First-principles data

revPBE+D3 predicts that tetragonal BiOI (remark: the highest polar mode's) has a TO phonon at Γ of 427 cm⁻¹.

r²SCAN+D3 predicts that hexagonal YbAgGe [P-62m] has a net moment of 0.14 μB per atom.

Experiment gives Ti3AlC2 (P63/mmc) a = 3.079, c = 18.589 Å (polycrystal, Rietveld refinement). r2SCAN predicts that α-Ti3AlC2 has a lattice constant c of 18.641 Å.

OFR2 gives orthorhombic Mo2C [Pbcn] a volume of 12.3 Å³ per atom.

CAM-B3LYP gives cubic Li2O [Fm-3m] (geometry optimized with r2SCAN) a calculated least direct gap of 10.60 eV.

PBE gives Ir3Ge7-type Mo3Sb7 a volume of 22.6 Å³ per atom.

Experiment gives Mn3O4 (I41/amd) a formation enthalpy of -1387 kJ/mol (298 K, nonstoichiometric compound). PBEsol predicts that tetragonal Mn3O4 [I41/amd] has an energy of formation of -1.58 eV per atom.

vdW-DF2 gives olivine Cd2GeO4 an energy of formation of -1.50 eV per atom.

When Eu2ZnGe2OS6 (P-421m) is measured, the band gap is 2.35 eV (powder, diffuse reflectance). BLYP gives tetragonal Eu2ZnGe2OS6 [P-421m] a calculated band gap of 0.00 eV.

r2SCAN predicts that inverse spinel Fe2TiO4 [Imma] has a cohesive energy of 5.77 eV per atom.

As measured, Ta4AlC3 (P63/mmc) has a volume of 12.64 Å³/atom (293 K, diffraction). revPBE gives hexagonal Ta4AlC3 [P63/mmc] a volume of 13.1 Å³ per atom.

When SnO2 (P42/mnm) is measured, the Debye temperature is 570 K. r²SCANh predicts that rutile SnO2 [P42/mnm] has a Debye temperature of 557 K.

In experiments on CuInTe2 (I-42d), the formation enthalpy is -107.1 kJ/mol. RPBE predicts that chalcopyrite CuInTe2 has an energy of formation of -0.29 eV per atom.

vdW-DF-cx predicts that orthorhombic YAu3 [Pmmn] has an energy of formation of -0.75 eV per atom.

When AgCl (Fm-3m) is measured, the shear modulus is 8.1 GPa (rock salt, 300 K, Hill average of single-crystal constants, ultrasonic pulse), the Young's modulus is 19.99 GPa (single crystal), the Poisson's ratio is 0.41 (cerargyrite), the C11 is 60.1 GPa (NaCl type, single crystal, 298 K) and the C12 is 36.2 GPa (single crystal, 293 K, ultrasonic). r2SCAN predicts that rock-salt AgCl has an isotropic shear modulus of 8.37 GPa, an isotropic Young's modulus of 23.8 GPa, an isotropic Poisson's ratio of 0.421, an elastic constant C11 of 70.1 GPa, an elastic constant C12 of 40.7 GPa and an elastic constant C13 of 40.7 GPa.

Experimentally, Ag2SO4 (Fddd) has a band gap of 3.86 eV (orthorhombic, powder, 300 K, UV-vis-NIR diffuse reflectance). HSE06 predicts that orthorhombic Ag2SO4 [Fddd] has a calculated band gap of 3.11 eV.

Measurements on Tm2S3 (cubic) find a band gap of 2.43 eV. PBE+D3 gives cubic Tm2S3 [Ia-3] (remark: 4f levels left out) a calculated band gap of 2.20 eV.

vdW-DF-cx predicts that CrAs [Pnma] has an isotropic shear modulus of 76.9 GPa, an isotropic Young's modulus of 183 GPa, an isotropic Poisson's ratio of 0.192, an elastic constant C11 of 194 GPa, an elastic constant C12 of 72.6 GPa and an elastic constant C13 of 65.2 GPa.

HSE06+D3 predicts that CaB3O3(OH)5·4H2O [P21/c] has a lattice constant a of 8.302 Å, a lattice constant b of 11.978 Å, a lattice constant c of 10.525 Å and a cell angle β of 114.55 degrees.

Measurements on TeI4 (I41/amd) find a = 16.12, c = 11.2 Å (tetragonal, X-ray diffraction). HSE06 gives TeI4 [I41/amd] a lattice constant a of 18.259 Å and a lattice constant c of 12.148 Å.

HSE06 predicts that GdIn3 [Pm-3m] has a spin moment of Gd of 7.19 μB.

When AgGaS2 (I-42d) is measured, the refractive index is 2.4 (chalcopyrite) and the size of the birefringence is 0.054 (ne < no). r2SCAN gives chalcopyrite AgGaS2 (remark: of the electrons alone, at long wavelengths) a refractive index of 2.50 and a birefringence of 0.0608.

In experiments on CsGdHgSe3 (Cmcm), a = 4.238, b = 15.73, c = 11.011 Å (153 K, diffraction, on the paper's own axes). r²SCAN+rVV10 predicts that orthorhombic CsGdHgSe3 [Cmcm] has a lattice constant a of 4.270 Å, a lattice constant b of 15.812 Å and a lattice constant c of 11.096 Å.

CAM-B3LYP predicts that MgAl2O4 spinel (geometry optimized with r2SCAN) has a calculated least direct gap of 10.57 eV.